DFT results

| Formula | Symmetry | System | observed | Method | Remark | Result |
|---|---|---|---|---|---|---|
| intermetallic Pd4PtAg4 | #139 | uniaxial [001] strain of -2% | - | PET-OMat-S (machine-learned potential) | - | atomic volume 16.3 Å3/atom |
| lanthanum lutetium niobium sulfide LaLuNb2S8 | #82 | - | - | B3LYP | - | calculated electronic band gap 2.18 eV |
| ScAg3As2O8 | C2/m | at 2 GPa | - | M06-2X | - | calculated electronic band gap 6.10 eV |
| strontium titanate | #148 | - | SrTiO3 (cubic perovskite, Pm-3m): highest zone-centre phonon = 546 cm⁻¹ (earlier experimental reports) | r2SCAN | without LO-TO splitting | highest optical phonon frequency at Γ 701 1/cm |
| silver magnesium mercury fluoride Ag2MgHgF6 | #148 | - | - | PBEsol | - | G_VRH 12.02 GPa; Hill-averaged Young's modulus 33.99 GPa; isotropic Poisson ratio (VRH) 0.414; polycrystalline longitudinal sound velocity 3.472 km s⁻¹; vt (polycrystal) 1.330 km s⁻¹ |
| lithium yttrium sulfide LiYS2 | #122 | - | - | PET-OMat-S (machine-learned potential) | - | min. optical phonon freq. at Γ (imag. as negative) 85.51 1/cm |
| strontium nickel fluoride SrNiF6 | #166 | -1.5% (11-20) biaxial strain | - | r2SCAN | without LO-TO splitting | highest optical phonon frequency at Γ 645 1/cm |
| intermetallic KIn2 | #74 | - | - | HISS | - | calculated electronic band gap 0.00 eV |
| Y2TeSeF2 | #12 | +0.5% (010) biaxial strain | - | TM | - | calculated electronic band gap 0.94 eV |
| barium ruthenium phosphide BaRuP | #129 | - | - | LDA | - | DOS within ~0.2 eV of EF 0.627 states/eV per atom |
| intermetallic Zr3Ag2PdAl3 | #189 | - | - | OFR2 | - | formation energy per atom -0.47 eV atom⁻¹ |
| TiTaHfRu3 | P3m1 | - | - | SOGGA | - | formation energy per atom -0.59 eV atom⁻¹ |
| sodium thallium copper telluride NaTlCu2Te2 | #164 | - | - | r2SCAN | - | atomic volume 25.9 Å3/atom |
| LaAgOSe | P4/nmm | - | - | PBEsol | - | atomic volume 19.2 Å3/atom |
| Cu3Au-type MnPt3 | - | +2% (111) biaxial strain | unstrained MnPt3 (Cu3Au type, Pm-3m): ordered moment = 3.6 μB (for Mn, 77 K, atomically ordered) | PBEsol | - | DOS within ~0.2 eV of EF 0.828 states/eV per atom; average electron speed at the Fermi level 3.959 10⁵ m/s; spin polarisation near the Fermi level 27.38 %; largest atomic spin magnetic moment 3.812 μ_B; energy relative to the unstrained structure 14.94 meV atom⁻¹; average in-plane normal stress (+ tensile, − compressive) 7.832 GPa |
| nickel germanide | #221 | - | - | HSE06 | - | calculated electronic band gap 0.00 eV |